Computed values

r2SCAN run on WTiIr2O8 (Cmm2), +0.5% biaxial strain in the (100) plane finished: V/N = 11.1 A^3/atom
r2SCAN run on Ru3CuGa4 (R-3m) finished: V/N = 13.4 A^3/atom
r2SCAN run on LiYbAg2Sb2 (P-3m1), +3% biaxial strain in the (0001) plane finished: V/N = 23.0 A^3/atom
PBEsol run on Ba3ScAlO6 (Cmcm) finished: V/N = 15.4 A^3/atom
PET-OMat-S (machine-learned potential) run on L21 TiCo2Ga finished: V/N = 12.3 A^3/atom; vs expt.: volume 12.47 Å³/atom (diffraction)
r2SCAN run on V2NbGa2 (P4/mbm) finished: V/N = 14.9 A^3/atom
PBEsol run on GdCuSTe (R-3m), -1% strain applied along the [0001] axis finished: V/N = 23.0 A^3/atom
rev-vdW-DF2 run on Mo3VSe3Te5 (P3m1), at 3 GPa finished: V/N = 22.0 A^3/atom
PBEsol run on Ta8Pb (I4/mmm) finished: V/N = 18.3 A^3/atom
EAM (force field) run on PtAg3Cu4 (Pmm2) finished: V/N = 14.3 A^3/atom
rigid-ion Morse (force field) run on BaLi2O2 (I41/amd) finished: V/N = 16.3 A^3/atom
MACE-MPA-0 (machine-learned potential) run on β-Li3TaO4 (C2/c), at 2.5 gigapascals finished: V/N = 9.5 A^3/atom; vs expt.: Li3TaO4 (C2/c) at ambient pressure: volume 9.43 Å³/atom (293 K, diffraction)
PET-OMat-S (machine-learned potential) run on HfZr2Pd4Ge2Si2 (Immm) finished: V/N = 16.7 A^3/atom
PBEsol run on CaAu2Sn7 (I4/mmm), +1.5% strain applied along the [001] axis finished: V/N = 25.6 A^3/atom
AM05 run on CdSe (Fm-3m) finished: V/N = 22.5 A^3/atom; vs expt.: CdSe (P63mc): volume 28.05 Å³/atom (diffraction)
PET-OMat-S (machine-learned potential) run on Mn3Fe3PtCo (P4mm) finished: V/N = 11.9 A^3/atom
rVV10 run on TaCoSe5 (Cmcm) finished: V/N = 21.7 A^3/atom
r2SCAN run on MgCu4P2 (R-3m), -1% strain applied along the [11-20] axis finished: V/N = 13.6 A^3/atom
r2SCAN run on Ge8Si7C (R3m) finished: V/N = 20.2 A^3/atom
optPBE-vdW run on PbCdSn4S6 (P2/m) finished: V/N = 25.2 A^3/atom
PBEsol run on Ti3Co4Rh (R-3m) finished: V/N = 12.3 A^3/atom
PBEsol+D3(BJ) run on HgGaCl4 (P-1), at 1 gigapascals finished: V/N = 22.3 A^3/atom
PBEsol run on Ti2Fe2RhPtAl2 (P-4m2) (remark: doubtful) finished: V/N = 13.1 A^3/atom
EAM (force field) run on WCo2Al (Fm-3m) finished: V/N = 13.7 A^3/atom
SevenNet-0 (machine-learned potential) run on AgAuGeO2 (C2/c) (remark: doubtful: it relaxed to a cell whose proportions differ from the given one's by over 8%) finished: V/N = 16.6 A^3/atom
PBEsol run on NiAgAl2 (Fm-3m) finished: V/N = 13.7 A^3/atom
SevenNet-l3i5 (machine-learned potential) run on Mo3W3Si2 (R32) finished: V/N = 15.2 A^3/atom
PBEsol run on Cd2SnGeP4 (P1) finished: V/N = 23.7 A^3/atom
PET-MAD-S 1.6 (machine-learned potential) run on Pb2Zn5S4Se3 (R3m) finished: V/N = 24.5 A^3/atom
LDA run on AsF3 (Ama2) finished: V/N = 13.6 A^3/atom
PBEsol run on Co2Ag2Cu3 (I4mm) finished: V/N = 12.7 A^3/atom
SevenNet-0+D3(BJ) (machine-learned potential) run on Cu2GaAlS4 (I-4), -1.5% uniaxial strain along [110] finished: V/N = 18.1 A^3/atom